When ordered NaI0.5Cl0.5 (P4/mmm, tetragonal) is calculated with PET-OMAD-S (machine-learned potential), the V/N is 28 A^3/atom.

We ran GGA-PBEsol on antifluorite lithium telluride and found that its V/N is 22 A^3/atom. As measured, Li2Te (Fm-3m) has a volume of 22.93 Å³/atom (diffraction).

When Al (Fm-3m) (+0.8% biaxial strain in the (111) plane) is calculated with SevenNet-l3i5 (machine-learned potential), the V/N is 17 A^3/atom. Experiment gives unstrained Al (Fm-3m) a volume of 16.41 Å³/atom (diffraction).

When MgO (magnesium oxide) is calculated with LDA, the V/N is 9 A^3/atom. Experimentally, it has a volume of 9.31 Å³/atom (296 K, diffraction).

When zinc-blende CdTe (F-43m) (+0.5% biaxial strain in the (001) plane) is calculated with GGA-PBEsol, the V/N is 34 A^3/atom. Experimentally, unstrained CdTe (F-43m) has a volume of 34.01 Å³/atom (diffraction).

When brucite MgH2O2 (P-3m1) (+0.5% uniaxial strain along [11-20]) is calculated with PBE+rVV10L, the V/N is 8 A^3/atom. In the lab, unstrained MgH2O2 (P-3m1) shows a volume of 8.15 Å³/atom (diffraction).

We ran GGA-PBEsol on hcp La (P63/mmc) and found that its V/N is 35 A^3/atom. As measured, La (Fm-3m) has a volume of 37.03 Å³/atom (diffraction).

We ran EAM (force field) on TaTiMo2 (P2/m, monoclinic) and found that its V/N is 17 A^3/atom.

We ran r²SCAN on Sr3SnTe4 (Pm-3m) and found that its V/N is 37 A^3/atom.

When Pt (Fm-3m) is calculated with EAM (force field), the V/N is 15 A^3/atom. Measurements on it find a volume of 15.09 Å³/atom (diffraction).

We ran r²SCAN on bct indium (ε_biax = +1% in the (001) plane) and found that its V/N is 26 A^3/atom. As measured, unstrained In (I4/mmm) has a volume of 26.02 Å³/atom (diffraction).

When Ta2WRu (P4/mmm, tetragonal) is calculated with GGA-PBEsol, the V/N is 16 A^3/atom.

When SnO2 (P-3m1) is calculated with r2SCAN+D3(BJ), the V/N is 13 A^3/atom. In the lab, SnO2 (P42/mnm) shows a volume of 11.91 Å³/atom (diffraction).

We ran revTPSS on K2Te (Fm-3m) (at 1.5 GPa) and found that its V/N is 42 A^3/atom. Experiment gives K2Te (Fm-3m) at ambient pressure a volume of 46.50 Å³/atom (diffraction).

When Ir (iridium) (ε_biax = -1.5% in the (001) plane) is calculated with PET-MAD-S 1.6 (machine-learned potential), the V/N is 14 A^3/atom. Measurements on unstrained Ir (Fm-3m) find a volume of 14.15 Å³/atom (diffraction).

We ran GGA-PBEsol on TiSb2 (titanium diantimonide) (I4/mcm, tetragonal) and found that its V/N is 21 A^3/atom. In the lab, it shows a volume of 21.51 Å³/atom (293 K, diffraction).

When Hf2Ge (I4/mcm, tetragonal) (ε_biax = -2.4% in the (001) plane) is calculated with GGA-PBE, the V/N is 19 A^3/atom.

When InSb (indium antimonide) is calculated with LDA, the V/N is 33 A^3/atom. In the lab, it shows a volume of 33.98 Å³/atom (diffraction).

When B2 CoGa (Pm-3m) is calculated with r²SCAN, the V/N is 12 A^3/atom. As measured, it has a volume of 11.98 Å³/atom (diffraction).

We ran SCAN on O3-NaRhO2 and found that its V/N is 11 A^3/atom. In experiments on it, the volume is 10.75 Å³/atom (diffraction).

We ran Stillinger-Weber (force field) on zinc-blende cadmium sulfide (at p = 4 GPa) and found that its V/N is 23 A^3/atom. In the lab, CdS (F-43m) at ambient pressure shows a volume of 24.81 Å³/atom (diffraction).

When IrCuIn2 (P4/mmm, tetragonal) is calculated with r²SCAN, the V/N is 17 A^3/atom.

When layered lithium cobalt oxide (R-3m, rhombohedral) (at p = 1.5 GPa) is calculated with GGA-PBEsol, the V/N is 8 A^3/atom. Experiment gives LiCoO2 (R-3m) at ambient pressure a volume of 8.04 Å³/atom (298 K, diffraction).

We ran PET-MAD-S 1.6 (machine-learned potential) on AlAs (aluminum arsenide) (uniaxial strain ∥ [001]: -0.5%) and found that its V/N is 23 A^3/atom. In the lab, unstrained AlAs (F-43m) shows a volume of 22.67 Å³/atom (diffraction).

We ran r²SCAN on zinc-blende AlP (F-43m) and found that its V/N is 21 A^3/atom.

We ran LDA on Al2NP (R3m, rhombohedral) and found that its V/N is 15 A^3/atom.

When LaCu2Si2 (I4/mmm) is calculated with GGA-PBEsol, the V/N is 17 A^3/atom.

When WVC2 (R3m, rhombohedral) is calculated with r²SCAN, the V/N is 12 A^3/atom.

When YGaN2 (P3m1, trigonal) (ε_biax = -3% in the (0001) plane) is calculated with SevenNet-l3i5 (machine-learned potential), the V/N is 15 A^3/atom.

We ran GGA-PBEsol on GaSb (gallium antimonide) and found that its V/N is 29 A^3/atom.

We ran GGA-PBEsol on Ta2NbN3 (P-62m, hexagonal) and found that its V/N is 11 A^3/atom.

We ran PET-OMAD-S (machine-learned potential) on BaPb3Se4 (Pm-3m, cubic) and found that its V/N is 30 A^3/atom.